DFT results

- strontium carbonate (space group R3m): DFT-PBEsol (remark: without LO-TO splitting) highest optical phonon frequency at Γ 1428 cm⁻¹; vs expt.: SrCO3 (Pnma): highest zone-centre phonon 1546 cm⁻¹ (298 K, Raman spectroscopy)
- Ba3In2Zn (space group P4/mmm): PET-OMAD-S (machine-learned potential) Hill-averaged shear modulus GH 13.68 GPa, isotropic Young's modulus in the Voigt–Reuss–Hill (VRH) scheme 34.62 GPa, C11 32.37 GPa, C12 19.37 GPa, C13 19.51 GPa, C33 41.94 GPa
- HfMo3C4 (space group Cmmm): r2SCAN+D3(BJ) electronic DOS in a window of about ±0.2 eV centered on the Fermi energy 0.516 states/eV per atom
- lead bismuth oxyiodide (space group I4mm): DFT-HSE06 computed energy band gap 2.63 eV; vs expt.: PbBiO2I (alloy, I4/mmm): band gap 2.39 eV (optical absorption edge)
- Al2Ge (space group P63/mmc): HSE06+D3(BJ) electronic DOS in a window of about ±0.2 eV centered on the Fermi energy 0.137 states/eV per atom
- Au2Ga2Sn (space group P-3m1): DFT-PBEsol ρ(300 K) 19.0 μΩ·cm
- Pb6SeSTe4 (space group C2/m): r2SCAN+rVV10 (remark: doubtful: it includes the strain energy of another functional's geometry) mixing enthalpy with respect to P-3m1 Pb3SeTe2 and P-3m1 Pb3STe2 0.966 meV per atom
- KIrS2 (space group R3m), +1.5% uniaxial strain along [0001]: DFT-PBEsol computed energy band gap 1.11 eV
- Mo2Ag2Cu (space group I4mm), at 8 GPa: DFT-r2SCAN ΔV/V -3.989 %
- Cs2HgSnSe4 (space group I-4): DFT-HSE06 formation energy -0.84 eV per atom
- W3Mo3Rh2 (space group P-4m2): DFT-PBEsol (remark: without LO-TO splitting) highest optical phonon frequency at Γ 246 cm⁻¹
- Rb2AcYTe4 (space group P2/m): DFT-HSE06 computed energy band gap 2.27 eV